DFT (LDA) predicts that ZnMg₃Ba₄ (P4/mmm, no. 123) (+1.2% isotropic strain within the (001) plane) has a volume of 35.7 Å³ per atom. DFT (LDA) gives Ruddlesden-Popper Ba2SnO4 (I4/mmm) (+2% uniaxial strain along [110]) a CBM effective mass of 0.38 m₀. BEEF-vdW gives Hg₂Mn₂MgTe₅ (Cm, no. 8) (moments aligned ferromagnetically) a magnetic moment of 1.00 μB per atom. DFT-PBEsol predicts that CuAuMn (I4mm, no. 107) has a μ_orb of the most magnetic element of 0.001 μB and a νH of 0.390. AK13 predicts that ScSrBaSbO₆ (R3, no. 146) has a CBM effective mass of 0.58 m₀. HISS gives stannite HgCu₂GeS₄ a calculated band-gap energy of 1.65 eV. Experimentally, HgCu2GeS4 (high-temperature orthorhombic, Pmn21) has a band gap of 1.6 eV. DFT (LDA) predicts that LaCuOTe (P4/nmm, no. 129) (remark: doubtful: it includes the strain energy of another functional's geometry) has a formation enthalpy of -2.03 eV atom⁻¹. DFT (r2SCAN) gives CuNiH₆ (R-3, no. 148) a density ρ of 3.858 g/cm3, an avg. NN distance rNN of 1.545 Å, a lattice parameter a of 4.244 Å, a lattice constant c of 10.62 Å and an average H-site bond length (2 nearest neighbors) of 1.578 Å. PET-MAD-S 1.6 (machine-learned potential) gives GaAuCl₄ (I-4, no. 82) (remark: doubtful: it relaxed to a cell whose proportions differ from the given one's by over 8%) a formation enthalpy of -0.91 eV atom⁻¹. SevenNet-l3i5 (machine-learned potential) gives CuCaSrN (Cmcm, no. 63) a volume of 22.0 Å³ per atom. DFT-PBEsol predicts that AlGa₆As₆Sb (R3m, no. 160) (+1.5% isotropic strain within the (11-20) plane) has a volume of 24.0 Å³ per atom. rVV10 gives FeMoO4Cl (P4/nmm) a lattice parameter a of 6.723 Å, a lattice constant c of 5.340 Å, a density ρ of 3.457 g/cm3 and an avg. NN distance rNN of 1.874 Å. As measured, it has a = 6.685, c = 5.089 Å (diffraction). PET-OMAD-S (machine-learned potential) gives B2 RuGa (Pm-3m) (-0.75% biaxial strain in the (001) plane) (remark: without LO-TO splitting) a highest Γ-point phonon frequency of 227 cm⁻¹. r²SCAN+D3(BJ) predicts that beryllium chloride (Ibam, no. 72) (keeping the BeBr₂ lattice) has a CBM effective mass of 0.47 m₀. SOGGA11 gives PdCa₂H₄ (I4/mmm, no. 139) a formation enthalpy of -0.38 eV atom⁻¹. SOGGA predicts that Al₃In₄As₆Sb (R3m, no. 160) has a formation enthalpy of -0.17 eV atom⁻¹. LDA+U gives Ag2UO4 (Cmmm) a calculated lowest direct bandgap of 0.822 eV. DFT (r2SCAN) predicts that Tl₄Hg₂SeTe (P2/m, no. 10) (remark: without LO-TO splitting) has a highest Γ-point phonon frequency of 97 cm⁻¹. vdW-DF-cx gives Cs4Au2SbP (Amm2) (remark: doubtful: it includes the strain energy of another functional's geometry) a formation enthalpy of -0.51 eV atom⁻¹. DFT-PBEsol predicts that MgHgPb2As4 (I-4) has an elastic modulus C44 of 24.11 GPa, a νH of 0.337, an isotropic aggregate VP of 3.265 km/s, a S-wave velocity of the polycrystalline material of 1.621 km/s and a θD from the mean sound velocity of 175.5 K. N12 predicts that AlYLa₂O₆ (I4/m, no. 87) has a calculated band-gap energy of 3.31 eV. PET-MAD-S 1.6+D3(BJ) (machine-learned potential) predicts that LuHBrI (P-3m1, no. 164) has a volume of 22.7 Å³ per atom. hybrid DFT (HSE06) predicts that SrCsCO₃F (P-6m2, no. 187) (under biaxial strain of -3% in the (11-20) plane, other dimensions fixed) has a calculated lowest direct bandgap of 6.218 eV, an energy difference ΔE with respect to the unstrained lattice of 13.07 meV/atom and an avg. in-plane stress (+ = tension) of -3.866 GPa. DFT-PBEsol gives La₂ZnC₂ (I4/mmm, no. 139) a reflectivity at 589 nm of 51.60 %, an index of refraction at 589 nm of 2.937, an extinction coefficient k at 589 nm of 2.962, an index of refraction at 193 nm of 1.799 and an extinction coefficient k at 193 nm of 1.394.